Computed values

Q: What does HSE06 give for Ba2HgO2Br2 (010) (space group C2/m, No. 12) (thickness t = 8.5 Å)?
A: The valence band maximum below the vacuum level is 6.10 eV.

Task: estimate the rVV10 result for HfZrV2Se8 (space group C2/m, No. 12) (remark: doubtful: differences from other cells or methods may come from unequal k-meshes, smearings or other settings).
Answer: spin polarization P close to the Fermi level 69.24 %

Task: estimate the MS1 result for chalcopyrite CuInSe2 (space group I-42d) (remark: doubtful: it includes the strain energy of another functional's geometry).
Answer: formation energy per atom -0.41 eV/atom
Experiment gives it a formation enthalpy of -200 kJ/mol.

Task: estimate the rVV10 result for Se(Te) (next to 3 Bi and 3 Sb) in BiSb3Te3 (space group C2/m, No. 12) (site fraction 1/18).
Answer: substitution energy E_sub -0.24 eV

Q: What does PBEsol give for BaMgZr2O6 (space group I-42m, No. 121)?
A: The electron effective mass is 1.01 mₑ.

Task: estimate the PBEsol result for PtInF6 (space group C2/m, No. 12) (remark: doubtful: the average over energy may be far from the value at the Fermi level itself, and can even change the other way).
Answer: mean density of states in a window of roughly ±0.2 eV centred on EF 0.626 states/eV per atom

Task: estimate the PBEsol result for HgGeSe (space group Pmn21, No. 31).
Answer: minimum optical phonon frequency ω_min at the Γ point (imaginary modes negative) 21.93 1/cm

Task: estimate the HLE17 result for HfTiN2 (001) (space group I41/amd, No. 141) (thickness t = 8.7 Å).
Answer: theoretical Eg 0.00 eV

Q: What does HLE16 give for RbSnCl2I (space group P-1, No. 2)?
A: The theoretical Eg is 2.72 eV.

Task: estimate the PBEsol result for O(N) (site 2 of 2) in hexagonal ditantalum nitride (space group P-31m, No. 162) (dopant: O, 11.1%).
Answer: mean density of states in a window of roughly ±0.4 eV centred on EF 0.419 states/eV per atom

Q: What does r2SCAN give for Mg3Y3IrAgCu (space group P3)?
A: The unit cell dimension a is 7.528 angstrom and the lattice parameter c is 4.006 angstrom.

Task: estimate the CAM-B3LYP result for Cd(Te)⁰ (next to 4 Cd) in Cd3ZnS2Te2 (space group P3m1, No. 156) (supercell of 32 atoms) (remark: doubtful).
Answer: theoretical widest DOS gap near the Fermi level EF 2.364 eV

Q: What does r²SCAN+rVV10 give for Al(V) in TiVO4 (space group Pca21, No. 29) (site fraction 1/8) (remark: doubtful: the cells may differ in a second way, such as a distortion that only some of them made, so their differences needn't come from the stated change)?
A: The theoretical widest DOS gap near the Fermi level EF is 1.416 eV and the theoretical occupied-unoccupied gap is 0.516 eV.

Task: estimate the HSE06 result for As(i)⁰ in InGa2Al3As6 (space group Pmm2, No. 25) (supercell of 24 atoms).
Answer: theoretical widest DOS gap near the Fermi level EF 0.332 eV and theoretical occupied-unoccupied gap 0.000 eV

Task: estimate the PBEsol result for Fe3Co2Ni7 (001) (space group C2, No. 5) (thickness t = 18.1 Å).
Answer: specific surface energy 2.53 J m⁻²

Q: What does PBEsol+DMFT give for Ge(Al) in L21 ZrCo2Al (site fraction 1/8)?
A: The maximum long-time d-shell magnetic moment in the paramagnetic phase is 0.438 μ_B and the maximum equal-time d-shell moment is 1.445 μ_B.

Q: What does HSE06 give for Pb substituting for Cu in BaLaCuS3 (space group Pnma) (1 in 8) (remark: doubtful: the cell isn't fully relaxed)?
A: The theoretical widest DOS gap near the Fermi level EF is 1.366 eV and the theoretical occupied-unoccupied gap is 0.000 eV.

Q: What does HSE06 give for the (001) surface of Pd2In (space group Pnma) (16.5 Å film)?
A: The work function Φ is 4.36 eV.

Q: What does HSE12s give for BeZn4S3Te2 (space group R3m, No. 160)?
A: The electron effective mass is 0.21 mₑ.

Q: What does r2SCAN give for Sn(Ag)⁰ in AgSn5 (space group Fmmm, No. 69) (supercell of 24 atoms)?
A: The mean density of states in a window of roughly ±0.4 eV centred on EF is 0.440 states/eV per atom.

Task: estimate the HSE06 result for Y6Ga2Al (10-10) (space group P-62m, No. 189) (thickness t = 20.2 Å).
Answer: mean density of states in a window of roughly ±0.2 eV centred on EF 0.915 states/eV per atom

Q: What does PBEsol give for Va(O)⁰ (site 1 of 8) in MgCdZn6O8 (space group Pm, No. 6) (supercell of 32 atoms)?
A: The theoretical widest DOS gap near the Fermi level EF is 1.233 eV and the theoretical occupied-unoccupied gap is 1.233 eV.

Q: What does HSE06 give for P(O) (site 1 of 4) in strontium orthogermanate (space group P21/c, No. 14) (site fraction 1/16)?
A: The theoretical widest DOS gap near the Fermi level EF is 1.760 eV, the theoretical occupied-unoccupied gap is 1.760 eV, the M_tot per cell is 1 μ_B and the highest spin magnetic moment among all atomic sites is 0.402 μ_B.

Task: estimate the LDA result for a nanosheet of ScBi4SbTe9 (space group Cm, No. 8) (1 layer thick).
Answer: theoretical Eg 1.01 eV

Q: What does sX-LDA give for a sheet of InRhBr6 (space group C2) (1 layer)?
A: The valence band maximum below the vacuum level is 7.85 eV.

Task: estimate the MS1 result for Br(Te) in cobalt(II) telluride (space group P4/nmm, No. 129) (site fraction 1/16).
Answer: mean density of states in a window of roughly ±0.4 eV centred on EF 0.747 states/eV per atom

Task: estimate the HSEsol result for the (0001) surface of NbIr3 (space group P63/mmc) (8.9 Å film).
Answer: mean density of states in a window of roughly ±0.2 eV centred on EF 0.483 states/eV per atom

Q: What does r2SCAN give for Ga(Al) (site 3 of 3) in InAl3PAs3 (space group Pmm2, No. 25) (site fraction 1/12)?
A: The unit cell dimension a is 4.046 angstrom, the unit-cell edge length b is 4.049 angstrom, the lattice parameter c is 11.48 angstrom, the average distance from the dopant site to its 4 nearest neighbors is 2.434 angstrom and the relative change in volume per atom is -0.025 %.

Task: estimate the r²SCAN-L result for B2 PdIn.
Answer: mean density of states in a window of roughly ±0.4 eV centred on EF 0.345 states/eV per atom

Task: estimate the r2SCAN result for HfZr3N4 (110) (space group P4/mmm, No. 123) (thickness t = 9.1 Å).
Answer: mean nearest-neighbor separation 2.205 angstrom, film thickness (nucleus to nucleus) 7.047 angstrom and minimum interatomic distance 2.099 angstrom

Q: What does GW (G₀W₀@r²SCAN) give for WZ indium phosphide?
A: The theoretical widest DOS gap near the Fermi level EF is 1.282 eV and the theoretical occupied-unoccupied gap is 1.282 eV.
Experimentally, InP (P63mc) has a band gap of 1.42 eV (nanostructure, 300 K, photoluminescence).

Q: What does MACE-MPA-0 (machine-learned potential) give for Cd(Zn) (next to 4 Te) in Hg2Zn2STe3 (space group Cm, No. 8) (site fraction 1/8)?
A: The substitution energy E_sub is 0.18 eV.